{"compound": "VMo3S7Se", "space_group": "#156", "method": "LDA", "magnetization M [μB/atom]": 0.0}
{"compound": "CoNi8", "space_group": "#139", "method": "PBEsol", "magnetization M [μB/atom]": 0.7}
{"compound": "MnFe14Si", "space_group": "#65", "system": "+2.25% uniaxial strain along [100]", "method": "r2SCAN", "magnetization M [μB/atom]": 2.3}
{"compound": "CoPdAu2In", "space_group": "#156", "system": "+1% uniaxial strain along [0001]", "method": "HSE06", "magnetization M [μB/atom]": 0.0}
{"compound": "TiFe4Ir", "space_group": "F-43m", "system": "+1.2% uniaxial strain along [001]", "method": "vdW-DF-cx", "magnetization M [μB/atom]": 1.1}
{"compound": "TiMnFe4", "space_group": "F-43m", "method": "MS0", "remark": "doubtful", "magnetization M [μB/atom]": 1.7}
{"compound": "Ni6IrCo", "space_group": "#123", "method": "r2SCAN-L", "magnetization M [μB/atom]": 0.8}
{"compound": "LaCrSe3", "space_group": "#148", "method": "LDA", "magnetization M [μB/atom]": 0.0}
{"compound": "Ba5Mn5O13", "space_group": "#83", "system": "on the lattice of Sr5Mn5O13", "method": "r2SCAN", "magnetization M [μB/atom]": 0.8}
{"compound": "Fe3Pt4In", "space_group": "Pmmm", "method": "r2SCAN", "magnetization M [μB/atom]": 1.3}
{"compound": "Sc2FeVO6", "space_group": "#146", "system": "-2.4% biaxial strain in the (0001) plane, other dimensions held", "method": "rMS-RPBEl", "magnetization M [μB/atom]": 0.4}
{"compound": "Mn2FePb3", "space_group": "#65", "system": "on the lattice of Mn2FeSn3", "method": "PBEsol", "magnetization M [μB/atom]": 1.0}
{"compound": "Rh6NiCu", "space_group": "#12", "method": "HSE06", "magnetization M [μB/atom]": 0.3}
{"compound": "Ta3Co2Mo4", "space_group": "P-3m1", "method": "HSE06", "magnetization M [μB/atom]": 0.5}
{"compound": "CoPt3", "space_group": "#221", "system": "+2% biaxial strain in the (110) plane, other dimensions held", "method": "PBEsol", "magnetization M [μB/atom]": 0.8, "expt.": "unstrained Co0.25Pt0.75 (Pm-3m): saturation moment per atom 0.7 μB"}
{"compound": "Mn3Ir2PdNi6", "space_group": "#25", "method": "HSE06", "magnetization M [μB/atom]": 1.4}